{"formula": "columbium", "sg": "Fd-3m", "measured": "Nb (Im-3m): volume = 18.07 Å³/atom (diffraction)", "xc": "TM", "cell volume per atom [A^3/atom]": 18.5}
{"formula": "KCuSe", "sg": "P63/mmc", "xc": "DFT-HSE06", "R(589 nm) [%]": 19.25, "index of refraction n for 589 nm light": 2.518, "extinction coefficient k at 589 nm": 0.312, "index of refraction n for 193 nm light": 1.997, "extinction coefficient k at 193 nm": 0.921}
{"formula": "AuInSnTe4", "sg": "I-4", "xc": "DFT-r2SCAN", "calculated E_g (direct) [eV]": 0.499}
{"formula": "CaPb4Te5", "sg": "I4/m", "xc": "HSEsol", "calculated E_g (direct) [eV]": 1.636, "median optical transition energy E_med [eV]": 2.664}
{"formula": "Ti4CuAl", "sg": "P4/mmm", "xc": "MACE-MPA-0 (machine-learned potential)", "bulk modulus [GPa]": 127}
{"formula": "Pt3PdSe8", "sg": "R-3m", "case": "under +1.8% shear between [11-20] and [0001]", "xc": "rev-vdW-DF2", "D(E) averaged from about 0.4 eV below to about 0.4 eV above E_F [states/eV per atom]": 0.213, "E(ε) − E(0) [meV per atom]": 0.111, "shear stress τ [GPa]": 0.085}
{"formula": "Al2B2PAs3", "sg": "Cm", "xc": "DFT-r2SCAN", "D_calc [g/cm³]": 3.930, "mean distance to the closest neighbouring atom [Å]": 2.163, "cell length a [Å]": 13.37, "unit-cell parameter b [Å]": 3.630, "c [Å]": 6.429, "β (conventional cell) [°]": 116.1}
{"formula": "TiNi4Ga3", "sg": "I4/mmm", "xc": "MACE-MPA-0 (machine-learned potential)", "bulk modulus [GPa]": 158}
{"formula": "Pt5CuAl4", "sg": "P4/mmm", "xc": "DFT-PBEsol", "remark": "doubtful: the cell is unstable against strain in DFT", "stiffness matrix element C11 [GPa]": 201.5, "stiffness matrix element C12 [GPa]": 244.2, "stiffness matrix element C13 [GPa]": 145.9, "stiffness matrix element C33 [GPa]": 390.1, "stiffness matrix element C44 [GPa]": 82.29}
{"formula": "Pd5AuP", "sg": "P4/mmm", "xc": "MS-PBEl", "cell volume per atom [A^3/atom]": 15.1}
{"formula": "C2H4N2S2", "sg": "P21/c", "case": "at 2 gigapascals", "xc": "vdW-DF2", "remark": "doubtful", "direction-averaged hole mass m_h (harmonic mean) [m₀]": 2.426}
{"formula": "HgBiP", "sg": "R3m", "xc": "PBEsol+D3(BJ)", "remark": "doubtful: it includes the strain energy of another functional's geometry", "formation energy per atom [eV atom⁻¹]": 0.17}
{"formula": "Co3Pd4Ni", "sg": "Pmm2", "xc": "DFT-PBEsol", "remark": "without LO-TO splitting", "maximum zone-center phonon frequency (no LO-TO splitting) [cm-1]": 253}
{"formula": "In3Ga3PSb5", "sg": "Pmm2", "case": "biaxially strained by -3.6% in the (001) plane, cell otherwise fixed", "xc": "DFT-PBEsol", "calculated band gap E_g [eV]": 0.00}
{"formula": "MgSn2PbTe4", "sg": "P2/m", "case": "in the MgSn2CdTe4 lattice", "xc": "DFT-PBEsol", "calculated band gap E_g [eV]": 0.00}
{"formula": "Mg2SnS4", "sg": "Cmc21", "xc": "DFT-r2SCAN", "formation energy per atom [eV atom⁻¹]": -1.09}
{"formula": "LaZnAl2Ga", "sg": "I4mm", "xc": "optB86b-vdW", "D(E) averaged from about 0.2 eV below to about 0.2 eV above E_F [states/eV per atom]": 0.325}
{"formula": "WSn2S6", "sg": "C2/m", "xc": "r²SCAN+rVV10", "⟨d_NN⟩ (Sn site, 6-fold coordination) [Å]": 2.577}
{"formula": "InSb3S2Te4", "sg": "Pm", "case": "under biaxial strain of -1% in the (001) plane", "xc": "TASK", "calculated band gap E_g [eV]": 0.56}
{"formula": "Pt2Pd3Ni3", "sg": "Pmmm", "xc": "DFT-HSE06", "calculated band gap E_g [eV]": 0.00}
{"formula": "MnFeHfGe2", "sg": "I-4m2", "xc": "DFT-r2SCAN", "remark": "doubtful", "cell volume per atom [A^3/atom]": 15.4}
{"formula": "sodium monouranate", "sg": "Cmmm", "xc": "LDA+U", "remark": "without LO-TO splitting", "maximum zone-center phonon frequency (no LO-TO splitting) [cm-1]": 722}
{"formula": "Y2HgAl", "sg": "P4/mmm", "case": "in the Y2ZnAl lattice", "xc": "DFT-PBEsol", "mean distance to the closest neighbouring atom [Å]": 3.058, "⟨d_NN⟩ (Hg site, 8-fold coordination) [Å]": 3.097}
{"formula": "Ga2AlAs2Sb", "sg": "P3m1", "xc": "GAM", "lowest zone-centre optic mode frequency (negative when imaginary) [cm-1]": 31.62}